## BaAg2SiS4 (space group I-42m)
r2SCAN results
volume: 23 Å³/atom

## Ca2MgPd2 (space group Immm), (112) surface
PET-MAD results
adsorption energy of whole H2 by a learned potential, which relaxed the structures: -0.06 eV

## Fe3Co3Si2 (space group R3m), (0001) surface
r2SCAN results
surface energy: 2.8 J/m2

## Ag2GaAlO4 (space group P-3m1)
r2SCAN+rVV10 results
volume: 11 Å³/atom

## Hf₂TiSi₂ (space group P4/mbm)
r2SCAN results
elongation of the equilibrium shape: 1
flatness of the equilibrium shape: 1.02
mean surface energy of the equilibrium shape: 2.14 J/m²
formation energy of a 5 nm particle: -0.553 eV per atom
sphericity of the equilibrium shape: 0.95

## alpha-ferric fluoride
r2SCAN+U results
volume: 13 Å³/atom
lab value: volume 12.98 Å³/atom (diffraction)

## chalcopyrite lithium aluminum ditelluride
r2SCAN+rVV10 results
density: 4.03 g/cm³
energy above competing phases: -56 meV/atom
cohesive energy: 3.41 eV/atom

## Mg₂₇TeSe₂₆ (space group Fm3̄m)
r2SCANh results
theoretical band gap: 2.8 eV